[PBE0] WS2 (P63/mmc), -2% biaxial strain in the (0001) plane: theoretical Eg^dir = 3.374 eV; vs measured: unstrained WS2 (P63/mmc): smallest direct gap = 1.98 eV (300 K, A exciton transition energy, exciton binding not added)
[LDA] Cd4HgS5 (Imm2): formation enthalpy = -0.6 eV per atom
[PBE] NiCu3 (Pm-3m): density of states within about 0.2 eV of the Fermi energy = 0.563 states/eV per atom, Fermi velocity averaged over the Fermi surface = 4.159 10⁵ m/s
[LDA] PBr3 (phosphorus tribromide) (P63), +1% (0001) biaxial strain, out-of-plane dimension fixed: theoretical VBM–CBM gap = 2.9 eV
[PBE+U] Y2SbVO7 (Imma): atomic volume = 13 Å³/atom
[PBEsol] WSeTe, two-dimensional structure, uniaxially strained in-plane by +1%, normal to a shortest lattice vector: E_vac − E_CBM = 3.5 eV
[PBE] Ga3AlP2As2 (Amm2), -2.4% uniaxial strain along [010]: atomic volume = 22 Å³/atom
[rev-vdW-DF2] TiPdTe2S2 (P2/m) (remark: doubtful: it includes the strain energy of another functional's geometry): formation enthalpy = -0.6 eV per atom
[PBEsol] MgZnSSe (P3m1), +2.4% (0001) biaxial strain, out-of-plane dimension fixed: harmonic average of the effective mass of holes over crystal directions = 0.341 m₀, total energy per atom referenced to zero strain = 10.47 meV per atom, mean biaxial stress (tension positive) = 3.083 GPa
[LDA] Cs3ZnBr5 (I4/mcm) (remark: doubtful): harmonic average of the effective mass of holes over crystal directions = 1.639 m₀
[PBEsol] spinel magnesium thioaluminate, +1% (001) biaxial strain, out-of-plane dimension fixed: total energy per atom referenced to zero strain = 1.885 meV per atom, mean biaxial stress (tension positive) = 1.741 GPa
[PBEsol+D3(BJ)-ATM] KBaTiBiO6 (F-43m), under an applied pressure of 12 GPa: atomic volume = 12 Å³/atom
[r²SCAN] Na3Sb (sodium antimonide) (Pmm2), +2.4% strain along the [010] axis, no transverse cell relaxation: uniaxial tensile stress (negative in compression) = 1.212 GPa
[GW (G0W0 from PBE)] Ga3AlAs4 (Amm2), shear strain of +6.75% between the [100] and [010] directions: theoretical Eg^dir = 1.213 eV; vs measured: Ga0.75Al0.25As (alloy, F-43m): band gap = 1.81 eV (film, 300 K, direct, reflectivity)
[PBE] PbSnSTe (R3m), biaxial ε∥ = -1.5%, (0001) plane: theoretical VBM–CBM gap = 0.0 eV
[PBEsol] Cu4NF (P-43m): cell parameter a = 4.321 Å, mass per unit volume = 5.912 g/cm³, average nearest-neighbor distance = 1.813 Å
[PET-OMat-S (machine-learned potential)] Sr2VTaO6 (P4/mmm): C44 = 80.73 GPa
[PW91] ZrTiSe2Te2, two-dimensional structure, ε_biax = +3% in plane: workfunction = 5.0 eV
[HSE06@PBE] CdZn3S2Te2 (Cmm2), biaxial ε∥ = -2%, (010) plane: theoretical VBM–CBM gap = 1.4 eV
[HSEsol] TiSnS4, two-dimensional structure: theoretical Eg^dir = 1.527 eV
[r²SCAN] HfSnSe2Te2, two-dimensional structure: density of states within about 0.2 eV of the Fermi energy = 0.240 states/eV per atom
[PET-MAD-S 1.6 (machine-learned potential)] Ba2Ag2PBi (P-6m2), +1.5% (11-20) biaxial strain, out-of-plane dimension fixed: total energy per atom referenced to zero strain = 3.591 meV per atom, mean biaxial stress (tension positive) = 1.266 GPa
[MACE-MPA-0 (machine-learned potential)] Ag2NiSn (Pm): polycrystalline shear modulus in the Voigt-Reuss-Hill approximation = 15.22 GPa, VRH Young's modulus = 42.49 GPa, Hill-averaged Poisson ratio = 0.396, longitudinal wave velocity of the polycrystalline aggregate = 3.073 km/s, polycrystalline shear wave velocity = 1.276 km/s, θD from the mean sound velocity = 165.7 K
[LDA] GaSb (gallium antimonide), -3% axial strain in the [111] direction (remark: without LO-TO splitting): top zone-centre optical mode = 234 1/cm; vs measured: unstrained GaSb (zinc blende, F-43m): highest zone-centre phonon = 225.6 cm⁻¹ (Raman scattering)